{"formula": "AuIrTe2", "sg": "R-3m", "xc": "r²SCAN", "average electron effective mass [m_0]": 0.28}
{"formula": "Bi3Sb2Se", "sg": "P-3m1", "case": "using the Bi3Sb2Te cell parameters", "xc": "r²SCAN", "mean distance to the closest neighbouring atom [Å]": 3.177, "average distance from the Se site to its 6 nearest neighbors [Å]": 3.180}
{"formula": "RbNCO", "sg": "R3m", "xc": "GGA-PBEsol", "formation energy per atom [eV/atom]": -1.01}
{"formula": "Li2CaMgBr6", "sg": "R3", "xc": "r²SCAN", "total (electronic + ionic) dielectric constant": 9.2}
{"formula": "Ga2Sc3N5", "sg": "C2/m", "xc": "r²SCAN", "remark": "without LO-TO splitting", "highest phonon wavenumber at q = 0 (without LO–TO splitting) [cm⁻¹]": 686}
{"formula": "Ta2V3Co", "sg": "R-3m", "xc": "HSE", "bulk modulus [GPa]": 236}
{"formula": "Ba2Mg3Ag", "sg": "R-3m", "xc": "GGA-PBEsol", "basal-plane ρλ [10⁻¹⁶ Ω m²]": 19.76, "ρ_0 × λ (∥ c) [10⁻¹⁶ Ω m²]": 14.18, "Voigt-Reuss-Hill Poisson ratio ν_VRH": 0.328, "longitudinal sound velocity v_l (polycrystalline) [km/s]": 3.090, "isotropic aggregate V_S [km/s]": 1.563, "elastic Debye temperature θ_D [K]": 167.6}
{"formula": "LaRh2Si2N", "sg": "I4/mmm", "xc": "HISS", "remark": "without LO-TO splitting", "highest phonon wavenumber at q = 0 (without LO–TO splitting) [cm⁻¹]": 1007}
{"formula": "Ta4Cr3", "sg": "I4/mmm", "xc": "MACE-MPA-0 (machine-learned potential)", "frequency of the lowest Γ-point optical mode (negative values denote imaginary frequencies) [cm⁻¹]": 58.76}
{"formula": "Ru2GaAl", "sg": "P4/mmm", "xc": "GGA-PBEsol", "frequency of the lowest Γ-point optical mode (negative values denote imaginary frequencies) [cm⁻¹]": 146.1, "phonon-limited basal-plane resistivity at 300 K [micro-ohm cm]": 8.349, "c-axis resistivity due to electron-phonon scattering at 300 K [micro-ohm cm]": 8.578, "λ_e-ph": 0.369, "mean free path of electrons at 300 K [nm]": 7.495}
{"formula": "In4NSbAs2", "sg": "Pmm2", "xc": "HSE", "energy relative to the composition-weighted average of In4NSb3 and In4NAs3 in their Pmm2 forms [meV atom⁻¹]": -2.346}
{"formula": "ScAu4In", "sg": "Cmmm", "xc": "r²SCAN+SOC", "DOS within ~0.2 eV of E_F [states/eV per atom]": 0.327}
{"formula": "omega-phase titanium", "case": "+2.4% strain along [1-100], no Poisson relaxation", "xc": "r²SCAN", "mean carrier speed at the Fermi energy [10⁵ m/s]": 2.047, "strain energy per atom [meV atom⁻¹]": 6.291, "applied uniaxial stress (σ > 0 for tension) [GPa]": 4.889}
{"formula": "Li2MgZnH6", "sg": "R3", "xc": "HSE", "isotropic aggregate V_S [km/s]": 3.876, "elastic Debye temperature θ_D [K]": 616.9}
{"formula": "Y3NiAg2", "sg": "P4/mmm", "xc": "MACE-MPA-0 (machine-learned potential)", "frequency of the lowest Γ-point optical mode (negative values denote imaginary frequencies) [cm⁻¹]": 53.06}
{"formula": "PdPt5Ag2", "sg": "Immm", "case": "under uniaxial strain of +0.8% in the [001] direction", "xc": "PET-OMat-S (machine-learned potential)", "atomic volume [Å³/atom]": 16.0}
{"formula": "Ti2TaIr", "sg": "P42/mmc", "xc": "r²SCAN", "lattice parameter a [Å]": 5.018, "lattice parameter c [Å]": 5.105, "crystal density [g/cc]": 12.11, "mean distance to the closest neighbouring atom [Å]": 2.591}
{"formula": "TaNbMn", "sg": "Ima2", "xc": "LDA", "remark": "doubtful: it includes the strain energy of another functional's geometry", "formation energy per atom [eV/atom]": 0.02}
{"formula": "Ni2In-type strontium fluoride", "sg": "P63/mmc", "xc": "HSE", "computed energy band gap [eV]": 8.15}
{"formula": "Mg3ZnS2SeTe", "sg": "Pm", "xc": "HISS", "computed energy band gap [eV]": 3.35}
{"formula": "P2O", "sg": "Pnma", "xc": "r²SCAN+D3(BJ)", "DOS within ~0.4 eV of E_F [states/eV per atom]": 0.225}
{"formula": "titanium diselenide", "sg": "P42/mnm", "xc": "r²SCAN", "remark": "without LO-TO splitting", "highest phonon wavenumber at q = 0 (without LO–TO splitting) [cm⁻¹]": 313}
{"formula": "GaAl2NP2", "sg": "Cm", "xc": "PET-MAD-S 1.6 (machine-learned potential)", "Hill shear modulus [GPa]": 67.42, "Young's modulus (Voigt–Reuss–Hill average) [GPa]": 167.3, "Voigt-Reuss-Hill Poisson ratio ν_VRH": 0.240, "theoretical Vickers hardness (H_v, empirical model) [GPa]": 10.18, "longitudinal sound velocity v_l (polycrystalline) [km/s]": 7.688, "isotropic aggregate V_S [km/s]": 4.494}
{"formula": "Pb3GeO6", "sg": "R-3", "xc": "r²SCAN", "atomic volume [Å³/atom]": 13.2}
{"formula": "half-Heusler TiCoSb", "sg": "F-43m", "case": "+1.6% biaxial strain in the (001) plane", "xc": "GGA-PBEsol", "frequency of the lowest Γ-point optical mode (negative values denote imaginary frequencies) [cm⁻¹]": 221.9, "lattice thermal conductivity (κ_xx + κ_yy + κ_zz)/3 at 300 K [W m⁻¹ K⁻¹]": 21.10, "κ_lat ⊥ c at 300 K [W m⁻¹ K⁻¹]": 20.52, "lattice thermal conductivity κ_L along c at 300 K [W m⁻¹ K⁻¹]": 22.27, "mean phonon thermal conductivity κ_ph at 300 K, excluding phonon-isotope scattering [W m⁻¹ K⁻¹]": 21.63, "experiment": "TiCoSb (half-Heusler, F-43m): thermal conductivity = 25 W/(m K) (323 K, undoped); unstrained TiCoSb (F-43m): thermal conductivity = 24 W/(m K) (polycrystal, 300 K, measured total), thermal conductivity = 25 W/(m K) (300 K)"}
{"formula": "Hg2SiS4", "sg": "I-42m", "xc": "OFR2", "atomic volume [Å³/atom]": 24.2}
{"formula": "MgTiRhAl", "sg": "F-43m", "xc": "GGA-PBEsol", "average electron effective mass [m_0]": 1.32}
{"formula": "Ag2SiSe3", "sg": "Imm2", "xc": "GGA-PBEsol", "elastic Debye temperature θ_D [K]": 180.3}
{"formula": "δ-AuSn", "sg": "P63/mmc", "xc": "LDA", "DOS within ~0.2 eV of E_F [states/eV per atom]": 0.324, "mean carrier speed at the Fermi energy [10⁵ m/s]": 11.60}
{"formula": "Ba3SrZn2P2Sb2", "sg": "Pm", "xc": "r²SCAN", "formation energy per atom [eV/atom]": -1.08}
{"formula": "gadolinium pyrosilicate", "sg": "C2/m", "case": "(100) biaxial strain, ε = -0.75%", "xc": "GGA-PBEsol", "frequency of the lowest Γ-point optical mode (negative values denote imaginary frequencies) [cm⁻¹]": 74.29}
{"formula": "CdZn7Se2Te6", "sg": "Pmm2", "case": "(010) biaxial strain, ε = +1.6%", "xc": "MACE-MPA-0 (machine-learned potential)", "strain energy per atom [meV atom⁻¹]": 3.876, "mean in-plane stress (negative in compression) [GPa]": 1.320}